Relaxed structures from a DFT study of P on Ge's site in GeSi (F-43m)

They can include metastable forms and reference structures, such as a clean host or a free molecule. Learned potentials proposed many of the starting structures, and made any amorphous part.

A periodic cell (Ge26PSi27, charge +1), relaxed in r2SCAN:
54
Lattice="-8.3202 0 8.3202 0 8.3202 8.3202 -8.3202 8.3202 0" pbc="T T T"
Ge -2.767 2.768 0.019
Ge -5.548 5.549 0.023
Ge -2.764 0.019 2.766
Ge -5.542 2.767 2.778
Ge -0.018 2.769 2.767
Ge -8.297 5.547 2.773
Ge -2.774 5.536 2.777
Ge -5.546 8.295 2.774
Si -4.158 4.157 4.161
Si -6.93 6.935 4.176
Si -9.702 9.709 4.17
Ge -5.542 5.535 5.546
Ge -11.093 5.554 5.549
Ge -0.021 5.551 5.549
Ge -2.773 8.297 5.546
Ge -11.095 11.087 5.546
Ge -5.554 0.018 5.555
Ge -8.301 2.77 5.552
Ge -8.318 8.318 5.553
Ge -5.552 11.092 5.552
Si -6.936 4.175 6.937
Si -9.705 6.94 6.935
Si -4.173 6.938 6.933
Si -12.471 9.708 6.938
Si -6.935 9.711 6.936
Si -9.706 12.472 6.932
P -8.321 0.004 8.321
Ge -5.553 2.768 8.302
Ge -8.32 5.553 8.321
Ge -2.77 5.55 8.298
Ge -11.088 8.319 8.322
Ge -5.552 8.319 8.319
Ge -8.32 11.089 8.321
Si -9.703 4.174 9.704
Si -12.465 6.936 9.709
Si -6.934 6.94 9.706
Si -15.273 9.685 9.687
Si -9.705 9.711 9.706
Si -4.168 9.708 9.704
Si -12.479 12.489 9.717
Si -6.931 12.47 9.71
Si -9.683 15.277 9.685
Ge -5.548 5.553 11.092
Ge -8.321 8.319 11.088
Ge -11.09 11.092 11.087
Si -9.707 6.937 12.467
Si -12.481 9.727 12.48
Si -6.936 9.708 12.472
Si -15.243 12.488 12.482
Si -9.72 12.488 12.479
Si -12.48 15.256 12.48
Si -12.482 12.488 15.243
Si -9.686 9.687 15.273
Si -15.277 15.278 15.279

A periodic cell (Ge26PSi27, charge -1), relaxed in r2SCAN with forces of up to 0.11 eV/Å left:
54
Lattice="-8.3202 0 8.3202 0 8.3202 8.3202 -8.3202 8.3202 0" pbc="T T T"
Ge -5.548 2.788 2.76
Ge -5.549 8.286 2.751
Ge -8.336 11.049 2.75
Si -4.151 4.167 4.151
Si -6.94 6.93 4.154
Si -9.724 9.713 4.163
Ge -2.757 2.789 5.546
Ge -5.542 5.535 5.537
Ge -8.324 8.313 5.537
Ge -5.541 11.071 5.545
Ge -2.745 8.282 5.559
Si -6.928 4.165 6.926
Si -9.707 6.926 6.917
Si -4.158 6.927 6.939
Si -12.459 9.716 6.902
Si -6.93 9.701 6.932
Si -9.69 12.51 6.936
Ge -5.553 2.733 8.286
Ge -8.314 5.539 8.312
Ge -11.087 8.313 8.3
Ge -5.537 8.313 8.326
Ge -2.75 11.046 8.342
Ge -8.31 11.095 8.314
Ge -11.078 13.874 8.334
P -8.305 16.565 8.319
Si -9.697 4.163 9.699
Si -12.466 6.928 9.685
Si -6.92 6.927 9.707
Si -15.29 9.663 9.65
Si -9.692 9.701 9.691
Si -4.165 9.715 9.727
Si -12.474 12.467 9.701
Si -6.933 12.512 9.694
Si -9.733 15.356 9.718
Ge -11.083 5.536 11.084
Ge -8.301 8.315 11.088
Ge -11.08 11.071 11.081
Ge -13.859 13.838 11.091
Ge -8.338 13.878 11.07
Ge -11.127 16.628 11.126
Si -9.683 6.927 12.469
Si -12.467 9.701 12.477
Si -6.904 9.717 12.462
Si -15.247 12.465 12.475
Si -9.7 12.47 12.473
Si -12.477 15.239 12.476
Ge -13.823 16.636 13.824
Ge -8.288 11.052 13.872
Ge -11.092 13.836 13.857
Ge -16.607 13.876 13.873
Si -15.219 15.348 15.221
Si -9.645 9.66 15.303
Si -12.471 12.466 15.25
Ge -13.871 13.874 16.612

A periodic cell (Ge26PSi27, charge -1, atomic moments summing to 0.6 μB), relaxed in r2SCAN with forces of up to 0.14 eV/Å left:
54
Lattice="-8.3202 0 8.3202 0 8.3202 8.3202 -8.3202 8.3202 0" pbc="T T T"
Ge -0.026 2.738 2.753
Ge -2.78 5.542 2.764
Ge -5.57 8.292 2.751
Si -4.169 4.168 4.151
Si -6.952 6.921 4.152
Si -9.724 9.703 4.157
Ge -2.775 2.782 5.539
Ge -5.557 5.535 5.542
Ge -8.335 8.307 5.54
Ge -5.558 11.072 5.542
Ge -2.772 8.288 5.555
Si -6.941 4.154 6.925
Si -9.716 6.922 6.922
Si -4.179 6.923 6.934
Si -12.481 9.713 6.912
Si -6.947 9.695 6.932
Si -9.71 12.497 6.93
Ge -5.557 2.749 8.299
Ge -8.329 5.529 8.312
Ge -2.782 5.545 8.324
Ge -11.101 8.316 8.304
Ge -5.554 8.308 8.322
Ge -8.33 11.091 8.312
Ge -2.774 11.06 8.333
P -8.325 16.592 8.329
Si -15.296 9.678 9.643
Si -9.713 4.155 9.698
Si -12.485 6.931 9.689
Si -6.943 6.921 9.703
Si -9.71 9.705 9.694
Si -4.178 9.707 9.713
Si -12.497 12.471 9.7
Si -6.947 12.493 9.696
Si -9.733 15.308 9.678
Ge -8.325 8.313 11.084
Ge -2.795 8.309 11.097
Ge -11.103 11.082 11.082
Ge -5.559 11.1 11.085
Ge -13.876 13.844 11.09
Ge -8.343 13.874 11.071
Si -9.703 6.93 12.467
Si -12.492 9.705 12.47
Si -6.933 9.705 12.464
Si -15.261 12.463 12.476
Si -9.718 12.471 12.47
Si -12.491 15.245 12.471
Ge -5.542 8.319 13.847
Ge -8.322 5.557 13.874
Ge -8.309 11.059 13.873
Ge -11.106 13.848 13.856
Si -12.49 12.467 15.241
Si -9.668 9.66 15.294
Si -15.261 15.323 15.252
Ge -13.883 13.871 16.625

A periodic cell (Ge26PSi27, atomic moments summing to 0.3 μB), relaxed in r2SCAN with forces of up to 0.17 eV/Å left:
54
Lattice="-8.3202 0 8.3202 0 8.3202 8.3202 -8.3202 8.3202 0" pbc="T T T"
Ge -2.757 2.748 0.019
Ge -5.545 2.777 2.77
Ge -0.015 2.75 2.756
Ge -2.768 5.539 2.771
Ge -11.102 8.319 2.783
Ge -5.548 8.291 2.765
Si -4.155 4.164 4.158
Si -6.937 6.932 4.165
Si -9.713 9.713 4.162
Ge -5.543 5.54 5.545
Ge -13.848 8.318 5.53
Ge -8.322 8.32 5.544
Ge -11.085 11.099 5.546
Ge -5.545 11.084 5.548
Ge -8.296 2.752 5.555
Ge -2.761 8.292 5.554
Si -6.932 4.17 6.933
Si -9.707 6.934 6.925
Si -4.164 6.933 6.939
Si -12.469 9.713 6.918
Si -6.932 9.708 6.935
Si -9.699 12.494 6.934
Ge -5.555 2.751 8.294
Ge -8.318 5.548 8.318
Ge -13.868 5.552 8.315
Ge -11.089 8.319 8.31
Ge -5.543 8.32 8.325
Ge -8.315 11.094 8.318
Ge -11.082 13.875 8.321
P -8.31 16.599 8.32
Si -9.701 4.168 9.702
Si -12.467 6.932 9.697
Si -6.925 6.934 9.708
Si -15.282 9.669 9.667
Si -9.699 9.707 9.701
Si -4.161 9.714 9.718
Si -12.477 12.478 9.709
Si -6.929 12.493 9.703
Si -9.705 15.323 9.702
Ge -8.309 8.319 11.091
Ge -11.085 11.085 11.086
Ge -13.86 13.858 11.093
Ge -8.319 13.875 11.08
Si -9.696 6.933 12.471
Si -12.473 9.715 12.478
Si -6.917 9.713 12.474
Si -15.242 12.476 12.476
Si -9.709 12.48 12.476
Si -12.476 15.255 12.476
Ge -16.632 13.875 13.87
Ge -11.093 13.858 13.859
Si -12.473 12.477 15.245
Si -15.246 15.319 15.248
Si -9.662 9.669 15.29

A periodic cell (Ge63PSi64, charge +1), relaxed in r2SCAN:
128
Lattice="-11.0936 0 11.0936 0 11.0936 11.0936 -11.0936 11.0936 0" pbc="T T T"
P 0 0 0
Ge -2.761 2.761 0.02
Ge -5.546 5.544 0.006
Ge -8.329 8.328 0.022
Ge -2.76 0.019 2.761
Ge -5.548 2.774 2.777
Ge -0.02 2.761 2.762
Ge -8.315 5.541 2.778
Ge -2.776 5.547 2.776
Ge -11.071 8.327 2.765
Ge -5.542 8.313 2.777
Ge -8.327 11.069 2.766
Si -4.16 4.161 4.16
Si -6.932 6.932 4.162
Si -9.705 9.706 4.174
Si -12.479 12.481 4.172
Ge -5.546 0.002 5.547
Ge -8.316 2.775 5.544
Ge -2.776 2.775 5.55
Ge -11.086 5.545 5.547
Ge -5.546 5.544 5.547
Ge -0.005 5.544 5.546
Ge -13.866 8.321 5.546
Ge -2.777 8.314 5.543
Ge -5.546 11.084 5.547
Ge -8.32 13.866 5.548
Ge -8.315 8.313 5.552
Ge -11.093 11.092 5.555
Si -6.933 4.16 6.933
Si -9.707 6.936 6.937
Si -4.161 6.933 6.932
Si -12.482 9.706 6.936
Si -6.936 9.707 6.937
Si -15.251 12.48 6.935
Si -9.704 12.483 6.936
Si -12.479 15.251 6.936
Ge -8.332 0.019 8.332
Ge -11.073 2.761 8.33
Ge -5.544 2.775 8.317
Ge -13.867 5.546 8.32
Ge -8.317 5.547 8.318
Ge -2.778 5.541 8.316
Ge -16.641 8.321 8.321
Ge -11.092 8.321 8.322
Ge -5.55 8.314 8.317
Ge -0.021 8.328 8.329
Ge -13.865 11.094 8.322
Ge -8.321 11.092 8.322
Ge -2.765 11.07 8.328
Ge -11.093 13.864 8.322
Ge -5.547 13.866 8.32
Ge -8.321 16.639 8.321
Si -9.708 4.172 9.707
Si -12.482 6.937 9.704
Si -6.936 6.936 9.708
Si -15.25 9.706 9.705
Si -9.707 9.709 9.707
Si -4.173 9.707 9.706
Si -18.015 12.481 9.707
Si -12.479 12.48 9.707
Si -6.935 12.483 9.704
Si -15.251 15.251 9.708
Si -9.705 15.252 9.705
Si -12.481 18.014 9.705
Ge -8.331 2.761 11.073
Ge -5.547 5.545 11.088
Ge -11.093 5.555 11.093
Ge -13.865 8.32 11.095
Ge -8.321 8.321 11.092
Ge -2.763 8.328 11.071
Ge -16.631 11.092 11.094
Ge -11.093 11.092 11.093
Ge -5.555 11.092 11.093
Ge -13.865 13.864 11.093
Ge -8.321 13.864 11.094
Ge -11.093 16.631 11.094
Si -12.479 4.172 12.479
Si -15.25 6.936 12.479
Si -9.704 6.937 12.482
Si -18.013 9.706 12.481
Si -12.479 9.709 12.479
Si -6.936 9.706 12.482
Si -20.823 12.453 12.457
Si -15.251 12.483 12.482
Si -9.707 12.48 12.479
Si -4.171 12.48 12.479
Si -18.034 15.247 12.485
Si -12.482 15.252 12.482
Si -6.935 15.25 12.48
Si -15.245 18.035 12.485
Si -9.705 18.014 12.482
Si -12.454 20.823 12.455
Ge -8.32 5.546 13.867
Ge -11.094 8.32 13.865
Ge -5.546 8.32 13.866
Ge -13.865 11.091 13.865
Ge -8.321 11.094 13.866
Ge -16.639 13.866 13.867
Ge -11.093 13.864 13.865
Ge -13.866 16.639 13.866
Si -18.033 12.487 15.247
Si -20.795 15.247 15.246
Si -12.485 18.035 15.246
Si -15.245 20.798 15.245
Si -12.479 6.935 15.251
Si -15.25 9.707 15.25
Si -9.705 9.706 15.25
Si -12.483 12.483 15.251
Si -6.935 12.48 15.252
Si -15.255 15.258 15.255
Si -9.707 15.251 15.251
Si -18.026 18.029 15.254
Ge -8.321 8.321 16.641
Ge -11.093 11.092 16.631
Ge -13.867 13.866 16.639
Ge -16.64 16.642 16.64
Si -12.481 9.706 18.013
Si -15.247 12.487 18.033
Si -9.707 12.481 18.015
Si -12.485 15.248 18.033
Si -18.025 15.258 18.025
Si -20.796 18.035 18.035
Si -15.255 18.029 18.026
Si -18.035 20.798 18.035
Si -12.456 12.454 20.823
Si -15.246 15.247 20.795
Si -18.034 18.035 20.796
Si -20.826 20.823 20.826

A periodic cell (Ge63PSi64, atomic moments summing to 0.3 μB), relaxed in r2SCAN:
128
Lattice="-11.0936 0 11.0936 0 11.0936 11.0936 -11.0936 11.0936 0" pbc="T T T"
Ge -2.758 2.748 0.022
Ge -5.547 5.545 0.002
Ge -8.331 8.335 0.007
Ge -2.782 0.003 2.782
Ge -0.019 2.748 2.758
Ge -5.551 2.772 2.779
Ge -8.319 5.547 2.775
Ge -2.774 5.546 2.775
Ge -11.088 8.338 2.758
Ge -5.543 8.316 2.775
Ge -8.333 11.069 2.76
Si -4.158 4.16 4.159
Si -6.932 6.934 4.162
Si -9.71 9.706 4.167
Si -12.492 12.48 4.168
Ge -8.314 2.772 5.543
Ge -11.09 5.545 5.545
Ge -5.546 5.541 5.547
Ge -8.319 8.316 5.549
Ge -2.774 8.316 5.545
Ge -11.098 11.092 5.549
Ge -5.547 11.085 5.546
Ge -8.321 13.864 5.545
Ge -11.095 16.638 5.549
Ge -2.778 2.772 5.551
Si -6.934 4.16 6.934
Si -9.708 6.936 6.937
Si -4.161 6.935 6.932
Si -12.485 9.707 6.934
Si -6.938 9.708 6.938
Si -15.254 12.479 6.932
Si -9.708 12.483 6.933
Si -12.482 15.255 6.935
Ge -8.312 0.003 8.311
Ge -11.071 2.748 8.336
Ge -5.542 2.772 8.315
Ge -8.318 5.545 8.319
Ge -2.775 5.546 8.319
Ge -11.094 8.32 8.322
Ge -5.549 8.316 8.319
Ge -0.005 8.337 8.334
Ge -13.867 11.094 8.32
Ge -8.322 11.095 8.322
Ge -2.759 11.07 8.335
Ge -11.094 13.866 8.321
Ge -5.545 13.865 8.321
Ge -8.322 16.64 8.322
Si -9.706 4.165 9.706
Si -12.482 6.933 9.704
Si -6.936 6.935 9.709
Si -15.253 9.707 9.701
Si -9.707 9.709 9.707
Si -4.168 9.706 9.709
Si -18.02 12.479 9.696
Si -12.482 12.483 9.706
Si -6.933 12.483 9.708
Si -15.251 15.255 9.705
Si -9.707 15.257 9.707
Si -12.482 18.032 9.706
Ge -8.336 2.748 11.073
Ge -11.094 5.546 11.094
Ge -13.865 8.32 11.092
Ge -8.321 8.32 11.095
Ge -2.763 8.335 11.086
Ge -16.638 11.092 11.089
Ge -11.093 11.095 11.094
Ge -5.548 11.093 11.098
Ge -13.866 13.866 11.093
Ge -8.321 13.866 11.094
Ge -16.639 16.637 11.092
Ge -11.094 16.643 11.094
P -11.091 22.161 11.096
Si -20.831 12.445 12.447
Si -12.481 4.164 12.482
Si -15.25 6.936 12.479
Si -9.704 6.933 12.482
Si -18.019 9.706 12.478
Si -12.48 9.709 12.48
Si -6.934 9.707 12.484
Si -15.254 12.483 12.478
Si -9.705 12.482 12.482
Si -4.167 12.48 12.491
Si -18.04 15.243 12.481
Si -12.48 15.257 12.48
Si -6.936 15.254 12.482
Si -15.242 18.04 12.486
Si -9.706 18.032 12.48
Si -12.483 20.849 12.474
Ge -11.092 8.319 13.866
Ge -13.865 11.095 13.865
Ge -8.319 11.093 13.868
Ge -16.642 13.865 13.866
Ge -11.093 13.866 13.866
Ge -19.412 16.636 13.868
Ge -13.865 16.641 13.865
Ge -16.636 19.414 13.87
Si -15.249 9.708 15.25
Si -18.038 12.484 15.242
Si -20.799 15.243 15.241
Si -12.487 18.043 15.241
Si -12.478 6.936 15.252
Si -9.703 9.707 15.252
Si -12.479 12.482 15.254
Si -6.931 12.478 15.256
Si -15.253 15.257 15.252
Si -9.705 15.254 15.251
Si -18.025 18.031 15.255
Si -15.253 20.806 15.254
Ge -11.089 11.092 16.638
Ge -13.866 13.865 16.642
Ge -16.64 16.638 16.64
Ge -19.411 19.414 16.643
Ge -13.87 19.414 16.637
Ge -16.639 22.177 16.642
Si -12.477 9.707 18.02
Si -15.243 12.483 18.037
Si -9.695 12.48 18.018
Si -12.481 15.243 18.039
Si -18.028 15.257 18.027
Si -20.794 18.042 18.039
Si -15.255 18.03 18.024
Si -18.029 20.806 18.026
Ge -13.868 16.636 19.412
Ge -16.644 19.414 19.409
Si -12.446 12.444 20.836
Si -15.241 15.243 20.8
Si -18.039 18.041 20.793
Si -20.801 20.849 20.804

A periodic cell (Ge26PSi27, charge +1), relaxed in HSE06:
54
Lattice="-8.3202 0 8.3202 0 8.3202 8.3202 -8.3202 8.3202 0" pbc="T T T"
Ge -2.767 2.768 0.019
Ge -5.548 5.549 0.023
Ge -2.764 0.019 2.766
Ge -5.542 2.767 2.778
Ge -0.018 2.769 2.767
Ge -8.297 5.547 2.773
Ge -2.774 5.536 2.777
Ge -5.546 8.295 2.774
Si -4.158 4.157 4.161
Si -6.93 6.935 4.176
Si -9.702 9.709 4.17
Ge -5.542 5.535 5.546
Ge -11.093 5.554 5.549
Ge -0.021 5.551 5.549
Ge -2.773 8.297 5.546
Ge -11.095 11.087 5.546
Ge -5.554 0.018 5.555
Ge -8.301 2.77 5.552
Ge -8.318 8.318 5.553
Ge -5.552 11.092 5.552
Si -6.936 4.175 6.937
Si -9.705 6.94 6.935
Si -4.173 6.938 6.933
Si -12.471 9.708 6.938
Si -6.935 9.711 6.936
Si -9.706 12.472 6.932
P -8.321 0.004 8.321
Ge -5.553 2.768 8.302
Ge -8.32 5.553 8.321
Ge -2.77 5.55 8.298
Ge -11.088 8.319 8.322
Ge -5.552 8.319 8.319
Ge -8.32 11.089 8.321
Si -9.703 4.174 9.704
Si -12.465 6.936 9.709
Si -6.934 6.94 9.706
Si -15.273 9.685 9.687
Si -9.705 9.711 9.706
Si -4.168 9.708 9.704
Si -12.479 12.489 9.717
Si -6.931 12.47 9.71
Si -9.683 15.277 9.685
Ge -5.548 5.553 11.092
Ge -8.321 8.319 11.088
Ge -11.09 11.092 11.087
Si -9.707 6.937 12.467
Si -12.481 9.727 12.48
Si -6.936 9.708 12.472
Si -15.243 12.488 12.482
Si -9.72 12.488 12.479
Si -12.48 15.256 12.48
Si -12.482 12.488 15.243
Si -9.686 9.687 15.273
Si -15.277 15.278 15.279

A periodic cell (Ge26PSi27, net moment 1 μB), relaxed in HSE06:
54
Lattice="-8.3202 0 8.3202 0 8.3202 8.3202 -8.3202 8.3202 0" pbc="T T T"
Ge -2.76 2.748 0.019
Ge -0.013 2.748 2.76
Ge -5.545 2.778 2.768
Ge -2.768 5.539 2.771
Ge -5.549 8.293 2.761
Si -4.156 4.163 4.158
Si -6.937 6.931 4.162
Si -9.717 9.707 4.16
Ge -5.543 5.54 5.545
Ge -8.321 8.319 5.543
Ge -11.084 11.098 5.547
Ge -5.546 11.087 5.548
Ge -8.296 2.747 5.553
Ge -2.757 8.292 5.555
Si -6.931 4.164 6.932
Si -9.707 6.935 6.926
Si -4.161 6.931 6.939
Si -12.471 9.708 6.914
Si -6.932 9.707 6.934
Si -9.7 12.496 6.933
Ge -5.551 2.748 8.297
Ge -8.316 5.548 8.316
Ge -11.09 8.319 8.312
Ge -5.542 8.319 8.324
Ge -8.314 11.097 8.318
Ge -11.078 13.88 8.325
P -8.311 16.587 8.321
Si -9.699 4.165 9.702
Si -12.47 6.929 9.695
Si -6.926 6.935 9.709
Si -15.287 9.668 9.664
Si -9.698 9.708 9.7
Si -4.16 9.708 9.72
Si -12.477 12.48 9.708
Si -6.93 12.497 9.703
Si -9.718 15.333 9.714
Ge -8.31 8.32 11.093
Ge -11.086 11.086 11.087
Ge -13.858 13.862 11.095
Ge -8.324 13.88 11.078
Ge -11.109 16.633 11.111
Si -9.693 6.929 12.472
Si -12.475 9.713 12.479
Si -6.913 9.709 12.474
Si -15.244 12.481 12.476
Si -9.707 12.481 12.478
Si -12.477 15.258 12.477
Ge -13.842 16.634 13.844
Ge -16.626 13.879 13.877
Ge -11.094 13.862 13.858
Si -12.473 12.481 15.245
Si -15.236 15.333 15.237
Si -9.66 9.666 15.295
Ge -13.874 13.878 16.629

A periodic cell (Ge26PSi27, charge -1, net moment 2 μB), relaxed in HSE06:
54
Lattice="-8.3202 0 8.3202 0 8.3202 8.3202 -8.3202 8.3202 0" pbc="T T T"
Ge -5.571 8.296 2.75
Ge -0.021 2.736 2.754
Ge -2.78 5.541 2.764
Si -6.95 6.92 4.147
Si -4.171 4.165 4.151
Si -9.727 9.7 4.152
Ge -2.775 2.778 5.541
Ge -5.557 5.535 5.541
Ge -8.334 8.306 5.536
Ge -5.556 11.076 5.541
Ge -2.773 8.291 5.556
Si -6.94 4.151 6.925
Si -9.716 6.925 6.922
Si -4.176 6.921 6.934
Si -12.486 9.709 6.911
Si -6.945 9.696 6.929
Si -9.711 12.501 6.93
Ge -5.555 2.748 8.302
Ge -8.329 5.529 8.311
Ge -2.782 5.548 8.328
Ge -11.102 8.316 8.306
Ge -5.553 8.305 8.319
Ge -8.331 11.089 8.312
Ge -2.77 11.058 8.333
P -8.325 16.58 8.333
Si -15.296 9.678 9.639
Si -9.71 4.153 9.699
Si -12.489 6.932 9.691
Si -6.942 6.922 9.703
Si -9.711 9.706 9.697
Si -4.175 9.701 9.713
Si -12.499 12.475 9.699
Si -6.948 12.494 9.696
Si -9.743 15.312 9.684
Ge -8.326 8.312 11.086
Ge -2.797 8.3 11.098
Ge -11.104 11.087 11.083
Ge -5.559 11.094 11.082
Ge -13.872 13.849 11.092
Ge -8.348 13.877 11.069
Si -9.704 6.931 12.47
Si -12.493 9.707 12.469
Si -6.932 9.702 12.47
Si -15.261 12.467 12.473
Si -9.716 12.474 12.472
Si -12.491 15.252 12.472
Ge -5.539 8.311 13.845
Ge -8.318 5.561 13.875
Ge -8.312 11.057 13.875
Ge -11.107 13.852 13.855
Si -12.49 12.47 15.244
Si -15.257 15.333 15.243
Si -9.662 9.653 15.296
Ge -13.885 13.875 16.623

A periodic cell (Ge26PSi27, charge -1), relaxed in HSE06:
54
Lattice="-8.3202 0 8.3202 0 8.3202 8.3202 -8.3202 8.3202 0" pbc="T T T"
Ge -0.03 2.726 2.748
Ge -2.779 5.533 2.762
Ge -5.57 8.286 2.753
Si -4.17 4.163 4.15
Si -6.955 6.924 4.152
Si -9.745 9.71 4.156
Ge -2.775 2.783 5.546
Ge -5.561 5.532 5.541
Ge -8.34 8.313 5.531
Ge -5.558 11.074 5.543
Ge -2.767 8.283 5.559
Si -6.946 4.158 6.926
Si -9.725 6.928 6.915
Si -4.173 6.924 6.937
Si -12.483 9.708 6.898
Si -6.948 9.702 6.93
Si -9.709 12.512 6.933
Ge -5.571 2.729 8.286
Ge -8.331 5.539 8.31
Ge -11.107 8.312 8.301
Ge -5.552 8.314 8.324
Ge -2.766 11.044 8.337
Ge -8.329 11.095 8.314
Ge -11.096 13.875 8.337
P -8.32 16.556 8.319
Si -15.306 9.658 9.648
Si -9.714 4.157 9.697
Si -12.487 6.926 9.687
Si -6.936 6.927 9.705
Si -9.712 9.7 9.696
Si -4.175 9.712 9.726
Si -12.492 12.467 9.7
Si -6.949 12.514 9.693
Si -9.755 15.36 9.723
Ge -8.315 8.314 11.092
Ge -2.822 8.299 11.122
Ge -11.1 11.075 11.083
Ge -5.566 11.101 11.077
Ge -13.872 13.844 11.092
Ge -8.357 13.88 11.068
Si -9.704 6.926 12.472
Si -12.485 9.7 12.474
Si -6.917 9.714 12.47
Si -15.263 12.467 12.471
Si -9.714 12.469 12.472
Si -12.489 15.246 12.474
Ge -13.841 16.62 13.822
Ge -8.308 11.048 13.875
Ge -11.107 13.839 13.852
Ge -16.621 13.879 13.87
Si -12.486 12.468 15.248
Si -15.234 15.361 15.216
Si -9.661 9.651 15.302
Ge -13.89 13.877 16.608

A periodic cell (Ge26PSi27, charge +1), relaxed in DD-RSH-CAM:
54
Lattice="-8.3202 0 8.3202 0 8.3202 8.3202 -8.3202 8.3202 0" pbc="T T T"
Ge -2.767 2.768 0.019
Ge -5.548 5.549 0.023
Ge -2.764 0.019 2.766
Ge -5.542 2.767 2.778
Ge -0.018 2.769 2.767
Ge -8.297 5.547 2.773
Ge -2.774 5.536 2.777
Ge -5.546 8.295 2.774
Si -4.158 4.157 4.161
Si -6.93 6.935 4.176
Si -9.702 9.709 4.17
Ge -5.542 5.535 5.546
Ge -11.093 5.554 5.549
Ge -0.021 5.551 5.549
Ge -2.773 8.297 5.546
Ge -11.095 11.087 5.546
Ge -5.554 0.018 5.555
Ge -8.301 2.77 5.552
Ge -8.318 8.318 5.553
Ge -5.552 11.092 5.552
Si -6.936 4.175 6.937
Si -9.705 6.94 6.935
Si -4.173 6.938 6.933
Si -12.471 9.708 6.938
Si -6.935 9.711 6.936
Si -9.706 12.472 6.932
P -8.321 0.004 8.321
Ge -5.553 2.768 8.302
Ge -8.32 5.553 8.321
Ge -2.77 5.55 8.298
Ge -11.088 8.319 8.322
Ge -5.552 8.319 8.319
Ge -8.32 11.089 8.321
Si -9.703 4.174 9.704
Si -12.465 6.936 9.709
Si -6.934 6.94 9.706
Si -15.273 9.685 9.687
Si -9.705 9.711 9.706
Si -4.168 9.708 9.704
Si -12.479 12.489 9.717
Si -6.931 12.47 9.71
Si -9.683 15.277 9.685
Ge -5.548 5.553 11.092
Ge -8.321 8.319 11.088
Ge -11.09 11.092 11.087
Si -9.707 6.937 12.467
Si -12.481 9.727 12.48
Si -6.936 9.708 12.472
Si -15.243 12.488 12.482
Si -9.72 12.488 12.479
Si -12.48 15.256 12.48
Si -12.482 12.488 15.243
Si -9.686 9.687 15.273
Si -15.277 15.278 15.279

A periodic cell (Ge26PSi27, net moment 1 μB), relaxed in DD-RSH-CAM:
54
Lattice="-8.3202 0 8.3202 0 8.3202 8.3202 -8.3202 8.3202 0" pbc="T T T"
Ge -2.757 2.748 0.019
Ge -5.545 2.777 2.77
Ge -0.015 2.75 2.756
Ge -2.768 5.539 2.771
Ge -11.102 8.319 2.783
Ge -5.548 8.291 2.765
Si -4.155 4.164 4.158
Si -6.937 6.932 4.165
Si -9.713 9.713 4.162
Ge -5.543 5.54 5.545
Ge -13.848 8.318 5.53
Ge -8.322 8.32 5.544
Ge -11.085 11.099 5.546
Ge -5.545 11.084 5.548
Ge -8.296 2.752 5.555
Ge -2.761 8.292 5.554
Si -6.932 4.17 6.933
Si -9.707 6.934 6.925
Si -4.164 6.933 6.939
Si -12.469 9.713 6.918
Si -6.932 9.708 6.935
Si -9.699 12.494 6.934
Ge -5.555 2.751 8.294
Ge -8.318 5.548 8.318
Ge -13.868 5.552 8.315
Ge -11.089 8.319 8.31
Ge -5.543 8.32 8.325
Ge -8.315 11.094 8.318
Ge -11.082 13.875 8.321
P -8.31 16.599 8.32
Si -9.701 4.168 9.702
Si -12.467 6.932 9.697
Si -6.925 6.934 9.708
Si -15.282 9.669 9.667
Si -9.699 9.707 9.701
Si -4.161 9.714 9.718
Si -12.477 12.478 9.709
Si -6.929 12.493 9.703
Si -9.705 15.323 9.702
Ge -8.309 8.319 11.091
Ge -11.085 11.085 11.086
Ge -13.86 13.858 11.093
Ge -8.319 13.875 11.08
Si -9.696 6.933 12.471
Si -12.473 9.715 12.478
Si -6.917 9.713 12.474
Si -15.242 12.476 12.476
Si -9.709 12.48 12.476
Si -12.476 15.255 12.476
Ge -16.632 13.875 13.87
Ge -11.093 13.858 13.859
Si -12.473 12.477 15.245
Si -15.246 15.319 15.248
Si -9.662 9.669 15.29

A periodic cell (Ge26PSi27, charge -1, net moment 2 μB), relaxed in DD-RSH-CAM:
54
Lattice="-8.3202 0 8.3202 0 8.3202 8.3202 -8.3202 8.3202 0" pbc="T T T"
Ge -0.026 2.738 2.753
Ge -2.78 5.542 2.764
Ge -5.57 8.292 2.751
Si -4.169 4.168 4.151
Si -6.952 6.921 4.152
Si -9.724 9.703 4.157
Ge -2.775 2.782 5.539
Ge -5.557 5.535 5.542
Ge -8.335 8.307 5.54
Ge -5.558 11.072 5.542
Ge -2.772 8.288 5.555
Si -6.941 4.154 6.925
Si -9.716 6.922 6.922
Si -4.179 6.923 6.934
Si -12.481 9.713 6.912
Si -6.947 9.695 6.932
Si -9.71 12.497 6.93
Ge -5.557 2.749 8.299
Ge -8.329 5.529 8.312
Ge -2.782 5.545 8.324
Ge -11.101 8.316 8.304
Ge -5.554 8.308 8.322
Ge -8.33 11.091 8.312
Ge -2.774 11.06 8.333
P -8.325 16.592 8.329
Si -15.296 9.678 9.643
Si -9.713 4.155 9.698
Si -12.485 6.931 9.689
Si -6.943 6.921 9.703
Si -9.71 9.705 9.694
Si -4.178 9.707 9.713
Si -12.497 12.471 9.7
Si -6.947 12.493 9.696
Si -9.733 15.308 9.678
Ge -8.325 8.313 11.084
Ge -2.795 8.309 11.097
Ge -11.103 11.082 11.082
Ge -5.559 11.1 11.085
Ge -13.876 13.844 11.09
Ge -8.343 13.874 11.071
Si -9.703 6.93 12.467
Si -12.492 9.705 12.47
Si -6.933 9.705 12.464
Si -15.261 12.463 12.476
Si -9.718 12.471 12.47
Si -12.491 15.245 12.471
Ge -5.542 8.319 13.847
Ge -8.322 5.557 13.874
Ge -8.309 11.059 13.873
Ge -11.106 13.848 13.856
Si -12.49 12.467 15.241
Si -9.668 9.66 15.294
Si -15.261 15.323 15.252
Ge -13.883 13.871 16.625
